Computed values

| crystal | space group | system | method | remark | result | experimental value |
|---|---|---|---|---|---|---|
| monoclinic Mg₂GeSiN₄ | Pc | S_N (site 4 of 4), 1/16 substitution | PBEsol | - | theoretical max. energy gap near E_F 3.083 eV; theoretical energy gap between occupied and unoccupied states 0.000 eV | - |
| trigonal Mo₂SSe₃ | P3m1 | Vac_Se× (site 3 of 3), 24 atoms per supercell | GFN1-xTB (tight binding) | doubtful: it relaxed to a cell whose proportions differ from the given one's by over 8% | theoretical max. energy gap near E_F 0.313 eV; theoretical energy gap between occupied and unoccupied states 0.313 eV | - |
| trigonal InYAl₂N₄ | P3m1 | Vac_In×, 32 atoms per supercell | LDA | - | theoretical max. energy gap near E_F 0.469 eV; theoretical energy gap between occupied and unoccupied states 0.076 eV | - |
| hexagonal Al₂SeS | P-6m2 | I_S, 1/18 substitution | r2SCAN+rVV10 | - | theoretical max. energy gap near E_F 1.333 eV; theoretical energy gap between occupied and unoccupied states 0.000 eV | - |
| monoclinic Si₂GeO₆ | C2 | Vac_O× (site 3 of 3), 54 atoms per supercell | PBE | - | theoretical max. energy gap near E_F 4.213 eV; theoretical energy gap between occupied and unoccupied states 4.213 eV | - |
| rhombohedral ZrSn₃S₈ | R-3m | - | LDA | - | theoretical max. energy gap near E_F 0.414 eV; theoretical energy gap between occupied and unoccupied states 0.414 eV | - |
| rhombohedral HfNCl | R-3m | Vac_Hf×, biaxially strained by +1.6% in the (0001) plane (ordered-cell indices), supercell of 24 atoms | PBE+D3(BJ) | - | theoretical max. energy gap near E_F 2.155 eV; theoretical energy gap between occupied and unoccupied states 0.300 eV | undoped HfNCl (β, R-3m): band gap 3.5 eV (indirect, approximate) |
| zinc-blende GaAs | F-43m | - | HSE06 | - | theoretical max. energy gap near E_F 1.426 eV; theoretical energy gap between occupied and unoccupied states 1.426 eV | band gap 1.42 eV (cubic, direct) |
| Ba3TiO5 | I4/mcm | - | PBE0 | - | theoretical max. energy gap near E_F 4.704 eV; theoretical energy gap between occupied and unoccupied states 4.704 eV | - |
| diamond-cubic Ge | Fd-3m | - | r2SCAN0 | - | theoretical max. energy gap near E_F 1.327 eV; theoretical energy gap between occupied and unoccupied states 1.327 eV | - |
| monoclinic In₂GaAl₂P₅ | Cm | - | HSE06 | - | theoretical max. energy gap near E_F 2.026 eV; theoretical energy gap between occupied and unoccupied states 2.026 eV | - |
| rhombohedral GaAlO₃ | R-3 | Al_Ga×, 40 atoms per supercell | PBEsol | - | theoretical max. energy gap near E_F 4.124 eV; theoretical energy gap between occupied and unoccupied states 4.124 eV | GaAlO3 (alloy, R-3c): band gap 6.45 eV (film, XPS energy-loss onset) |
| hexagonal AcCl₃ | P6₃/m | Sr_Ac, Sr doping level: 25% | r²SCAN | - | theoretical max. energy gap near E_F 5.713 eV; theoretical energy gap between occupied and unoccupied states 0.000 eV | - |
| triclinic Ga₂Al₃As₅ | P1 | Vac_Al× (site 3 of 3), 30 atoms per supercell | PBE | - | theoretical max. energy gap near E_F 0.533 eV; theoretical energy gap between occupied and unoccupied states 0.000 eV | - |
| rhombohedral NaBiS₂ | R-3m | - | B3LYP | - | theoretical max. energy gap near E_F 2.608 eV; theoretical energy gap between occupied and unoccupied states 2.608 eV | NaBiS2 (alloy, Fm-3m): band gap 1.4 eV (nanostructure, optical absorption) |
| rhombohedral SiC₃ | R3m | biaxially strained by -0.75% in the (0001) plane ({111} in cubic notation) | PBEsol | - | theoretical max. energy gap near E_F 1.144 eV; theoretical energy gap between occupied and unoccupied states 1.144 eV | - |
| monoclinic TiSi₂O₆ | C2 | - | HSE03 | - | theoretical max. energy gap near E_F 5.625 eV; theoretical energy gap between occupied and unoccupied states 5.625 eV | - |
| La3AgSiS7 | P63 | P substituting for S (site 1 of 3), 7.14% P | PBE | - | theoretical max. energy gap near E_F 1.520 eV; theoretical energy gap between occupied and unoccupied states 0.000 eV | - |
| MgZnSSe | P3m1 | neutral Zn vacancy, 36-atom cell | HSE06 | - | theoretical max. energy gap near E_F 2.619 eV; theoretical energy gap between occupied and unoccupied states 0.411 eV | - |
| monoclinic GeSiN₂O | Cm | - | PBE | - | theoretical max. energy gap near E_F 3.630 eV; theoretical energy gap between occupied and unoccupied states 3.630 eV | - |
| ScBi2FeO6 | R3 | - | PBEsol0 | not the ground state | theoretical max. energy gap near E_F 4.208 eV; theoretical energy gap between occupied and unoccupied states 4.208 eV; maximum local spin moment 3.976 Bohr magnetons | - |
| rhombohedral Ag₂BrI | R3m | - | HSE06@PBE | - | theoretical max. energy gap near E_F 2.108 eV; theoretical energy gap between occupied and unoccupied states 2.108 eV | - |
| trigonal ScInN₂ | P-3m1 | - | HSE06 | - | theoretical max. energy gap near E_F 1.789 eV; theoretical energy gap between occupied and unoccupied states 1.789 eV | - |
| calcite-type GaBO3 | R-3c | Mg substituting for Ga, 1 in 8 | PBEsol | - | theoretical max. energy gap near E_F 4.275 eV; theoretical energy gap between occupied and unoccupied states 0.000 eV | - |